Calculated properties

1. LiInSe2 (Pna21): an independent-particle absorption spectrum (r²SCAN, shifted to r²SCAN+rVV10's gap) calculated offset of the absorption edge above Eg 0.05 eV
2. kesterite-type Cu2ZnGeS4, gap: own, wavelength: 589, thickness: 500: r2SCAN calculated offset of the absorption edge above Eg 0.09 eV, calculated Kane energy parameter of the lowest vertical band-to-band transition 1.32 eV, real refractive index (589 nm) 3.07, 589 nm birefringence 0.057; vs experiment: refractive index = 2.65 (at 886 nm, variable-angle spectroscopic ellipsometry)